Computed values

Calculations on Rb7Mn2I11 (Pc) with r²SCAN+U+rVV10 yield an atomic volume of 46.2 A^3/atom. With r2SCAN, we obtain for MoIrAl3 (I4mm) (remark: the magnetic order is undecided) a net spin moment of 0.29 μB/atom. Calculations on Ti2Si5 (Pmmn) with r2SCAN yield a mass density of 3.88 g/cc, an E_compound − E_competing phases of 74 meV per atom, a cohesive energy per atom of 5.07 eV/atom and a DOS at the Fermi level of 0.27 per eV per atom. Calculations on Ba3Re2O9 (C2) with HSE06 yield a net spin moment of 0.14 μB/atom. Calculations on BaNi2Fe2N4 (P2_1/m) with r2SCAN (remark: the magnetic order is undecided) yield a largest atomic magnetic moment of 2.57 μ_B, a magnetization of 0.04 T and a magnitude of the spin polarization at the Fermi level of 6 %. Calculations on GeNbO4 (P1) with r2SCAN yield an atomic volume of 13.1 A^3/atom. With HSE06, we obtain for La2CuTiO6 (I-4m2) a calculated Eg^dir of 1.89 eV, a mass density of 6.16 g/cc and an E_compound − E_competing phases of 109 meV per atom. With r²SCAN+U+rVV10, we obtain for Ga2SnVO4 (P3) (remark: the magnetic order is undecided) a largest atomic magnetic moment of 1.58 μ_B, a magnetization of 0.23 T, a magnitude of the spin polarization at the Fermi level of 24 % and a lowest energy among non-FM spin configurations, referenced to FM of 0.0 meV per magnetic atom. With r2SCAN, we obtain for Sr2MgAlN3 (P1) a mass density of 4.11 g/cc, an E_compound − E_competing phases of 45 meV per atom and a cohesive energy per atom of 4.37 eV/atom. Calculations on CrReF7 (P2_1) with r²SCAN+U+rVV10 (remark: the magnetic order is undecided) yield a largest atomic magnetic moment of 2.83 μ_B, a magnetization of 0.29 T, a magnitude of the spin polarization at the Fermi level of 100 % and a lowest energy among non-FM spin configurations, referenced to FM of -49.1 meV per magnetic atom. Calculations on TaIr2 (I4_1/amd) with r2SCAN yield an atomic volume of 15.2 A^3/atom. Calculations on Ir2O3F (P2/m) with r2SCAN yield a formation energy of -0.97 eV/atom. With r²SCAN+DMFT at 600 K with a fixed double counting, we obtain for Ti2NbMn4Al (P4/mmm) (double counting: fixed, bands: r2scan, kelvin: 600) a smaller of the magnetic-ion shares of the valence and conduction band edge states in DMFT, taken as 0 when no gap exists or a wide band sets it of 0.00 %. With r2SCAN, we obtain for Ca2PdZrO6 (P2_1/c) an atomic volume of 12.2 A^3/atom. With r²SCAN+U+rVV10, we obtain for CuFe(CO3)2 (C2/m) a calculated Eg^dir of 0.64 eV. With r²SCAN+rVV10, we obtain for IrWSe5 (P-3m1) a mass density of 8.81 g/cc, an E_compound − E_competing phases of 321 meV per atom, a cohesive energy per atom of 4.35 eV/atom and a DOS at the Fermi level of 0.49 per eV per atom. Calculations on BaLaTc2O5N (P4/mmm) with HSE06 yield a calculated Eg of 2.10 eV. Experimentally, SrO (cubic, Fm-3m) has a density of 5.1 g/cm³ (298 K). Experimentally, SrO (phase not stated) has a smallest direct gap of 5.79 eV (2 K, at X). Calculations on SrO (R3m) with r²SCANh yield a calculated Eg^dir of 4.50 eV, a mass density of 4.73 g/cc and an E_compound − E_competing phases of 226 meV per atom. As measured, Y2O3 (Ia-3) has a volume of 14.87 Å³/atom (diffraction). Calculations on Y2O3 (P6_3cm) with r2SCAN yield an atomic volume of 15.0 A^3/atom. Calculations on CaCu5-type YFe5 (P6/mmm) with r2SCAN yield a formation energy of 0.01 eV/atom. With r²SCAN+rVV10, we obtain for CrBi3As (Cc) a mass density of 8.68 g/cc, an E_compound − E_competing phases of 310 meV per atom, a cohesive energy per atom of 2.74 eV/atom and a DOS at the Fermi level of 0.33 per eV per atom. Calculations on TlPd2TiO5 (P2_1/c) with r2SCAN yield a mass density of 7.86 g/cc, an E_compound − E_competing phases of 94 meV per atom, a cohesive energy per atom of 4.75 eV/atom and a DOS at the Fermi level of 0.13 per eV per atom. Experimentally, MnFe2O4 (Fd-3m) has a volume of 10.96 Å³/atom (diffraction). With r²SCAN+U, we obtain for MnFe2O4 (Pc) an atomic volume of 14.3 A^3/atom. With a test of r²SCAN+U's magnetic order (no splitting calculated), we obtain for Cu3Mo2O10 (P21/c) (remark: not an altermagnet, but too close in energy to one to be ranked) a mean AM spin splitting at the HSE06 level of 0.000 eV. Calculations on Na4PbNiO3 (P4/mmm) with r2SCAN yield a net spin moment of 0.00 μB/atom. Calculations on Ag2RhSiSe5 (C2/m) with r²SCAN+rVV10 yield a mass density of 6.25 g/cc, an E_compound − E_competing phases of 83 meV per atom and a cohesive energy per atom of 3.70 eV/atom. Calculations on Li2NiMo3N6 (P6_3/mcm) with r2SCAN yield a mass density of 6.65 g/cc, an E_compound − E_competing phases of 58 meV per atom, a cohesive energy per atom of 5.04 eV/atom and a DOS at the Fermi level of 0.34 per eV per atom. Calculations on Sr5O3 (R-3m) with r2SCAN yield a net spin moment of 0.00 μB/atom. With r²SCAN+U, we obtain for SrCu2O3 (I4_1/amd) a largest atomic magnetic moment of 0.62 μ_B, a magnetization of 0.00 T and a lowest energy among non-FM spin configurations, referenced to FM of -26 meV per magnetic atom. With r²SCAN+rVV10, we obtain for TaNb2Se5 (P21/c) an atomic volume of 21.3 A^3/atom. In the lab, PbO2 (phase not stated) shows a density of 9375 kg/m³ (tetragonal). Calculations on PbO2 (P-3m1) with vdW-DF-cx yield a mass density of 8.92 g/cc and an E_compound − E_competing phases of 115 meV per atom. Calculations on Na4CdOF4 (P4/mmm) (temperature: 300) with PET-OMAD, anharmonic (SCPH), static frequency at 300 K, on a structure that the potential relaxed and DFT didn't yield a static ω(Γ) of the lowest optical branch at T = 300 K (SCPH, MLIP) of 37 cm^-1.